Calculations on the MgScS<sub>2</sub> (11-20) surface (R-3m, No. 166) (thickness t = 7.2 Å) with DFT-PBEsol yield a work function of 3.1 eV. With GAM, we obtain for Ba2Co5Ge4 (C2/m) a density of states within about 0.4 eV of the Fermi level of 0.877 states/eV per atom, a spin polarisation near the Fermi level of -32.86 % and a largest spin moment on one atom of 1.455 μB. With DFT-HSE06, we obtain for Ga3AlPAs3 (P3m1) a lattice constant a of 3.969 Å, a lattice constant c of 13.07 Å, a density of 4.581 g/cm³, a mean distance to the nearest neighbour of 2.423 Å and a shortest distance between two atoms of 2.379 Å. Calculations on Zr<sub>6</sub>AlCrO<sub>2</sub> (Amm2, No. 38) with HSE12s yield a calculated band gap of 0.0 eV. With DFT-r2SCAN, we obtain for Pd3Pb (R-3m) a volume of 17 Å³/atom. In the lab, Pd3Pb (Pm-3m) shows a volume of 16.16 Å³/atom (diffraction). Calculations on a neutral vacant lanthanum site in NaLaSe<sub>2</sub> (R-3m, No. 166) (52-atom supercell, referenced to the pure elements) with vdW-DF-C09 (remark: doubtful: it includes the strain energy of another functional's geometry) yield a defect formation energy of 9.0 eV. Calculations on Cr<sub>3</sub>MnGa<sub>2</sub> (P4mm, No. 99) with DFT-PBEsol yield a density of states within about 0.4 eV of the Fermi level of 0.792 states/eV per atom. With DFT-PBEsol, we obtain for the M-type GdTaO<sub>4</sub> (110) surface (thickness t = 4.8 Å) an electron affinity of 2.3 eV. Calculations on the NbMo (001) surface (Fd-3m, No. 227) (thickness t = 12.8 Å) with HISS yield a work function of 3.5 eV. With DFT-r2SCAN, we obtain for Ti<sub>2</sub>Ta<sub>2</sub>Zn (Fmmm, No. 69) a volume of 17 Å³/atom. With rev-vdW-DF2, we obtain for a neutral Si vacancy (site 4 of 7) in Sn5Si7 (Pmm2) (24-atom cell) a net spin moment of the cell of 0.001 μB and a largest spin moment on one atom of 0.000 μB. With r2SCAN+rVV10, we obtain for a neutral cobalt-on-silicon antisite defect in TaCoSi (Pnma, No. 62) (24-atom supercell, referenced to the pure elements) a defect formation energy of 2.6 eV. Calculations on silver substituting for cadmium in CdSnZn<sub>2</sub>O<sub>4</sub> (Pm, No. 6) (on 1 of 4 sublattice sites) with HSE06+D3(BJ) yield a calculated widest gap near the Fermi level of 0.832 eV and a calculated gap between filled and empty levels of 0.000 eV. Calculations on a neutral vacant rhodium site in Rh<sub>2</sub>ZnIn<sub>5</sub> (P4<sub>2</sub>/m, No. 84) (32-atom supercell, referenced to the pure elements) with DFT-HSE06 (remark: doubtful: it includes the strain energy of another functional's geometry) yield a defect formation energy of 2.3 eV. Calculations on lutetium substituting for yttrium in YScO<sub>4</sub> (Cm, No. 8) (on 1 of 4 sublattice sites) with DD-r2SCANH yield a calculated widest gap near the Fermi level of 6.482 eV and a calculated gap between filled and empty levels of 6.482 eV. Calculations on the HfCoSi<sub>2</sub> (001) surface (Cmcm, No. 63) (thickness t = 5.8 Å) with DFT-PBEsol yield a density of states within about 0.2 eV of the Fermi level of 0.674 states/eV per atom. Calculations on a neutral vacant aluminum site (site 1 of 6) in Ta<sub>2</sub>NbNi<sub>3</sub>Al<sub>6</sub> (Cm, No. 8) (periodic cell with 36 atoms) with vdW-DF2 yield a density of states within about 0.4 eV of the Fermi level of 0.674 states/eV per atom. Calculations on the CaPtAs (110) surface (Pmc2<sub>1</sub>, No. 26) (thickness t = 7.8 Å) with HISS yield a calculated smallest direct gap of 0.608 eV. Calculations on a (010)-oriented film of Ti<sub>2</sub>GaGe<sub>3</sub> (ca. 11 Å thick, in the ordered crystal's own setting, outermost Ti sites occupied by Zr) with DFT-PBEsol yield a work function of 4.4 eV. Calculations on HfLi<sub>2</sub>Au<sub>2</sub>Hg (Cm, No. 8) with HISS (remark: doubtful: the cell and its end members may not have kept one structure) yield an energy of mixing from HfAu4Hg and HfLi4Hg in the C2/m structure of -213.6 meV/atom. With DFT-HSE06, we obtain for Ca substituting for Mg in MgHgO2 (R-3m) (1 in 13) a calculated widest gap near the Fermi level of 3.343 eV and a calculated gap between filled and empty levels of 3.343 eV. With DFT-r2SCAN, we obtain for Bi substituting for Se in a sheet of NbWS3Se (1 in 6) a density of states within about 0.4 eV of the Fermi level of 0.396 states/eV per atom. With DFT-PBEsol, we obtain for the La<sub>3</sub>BiS<sub>2</sub> (11-20) surface (P-3m1, No. 164) (thickness t = 4.3 Å) a calculated band gap of 0.0 eV. Calculations on the VPd<sub>5</sub> (010) surface (Cmmm, No. 65) (thickness t = 11.4 Å) with DFT-HSE06 (remark: doubtful: it includes the strain energy of another functional's geometry) yield a surface energy of 1.3 J/m2.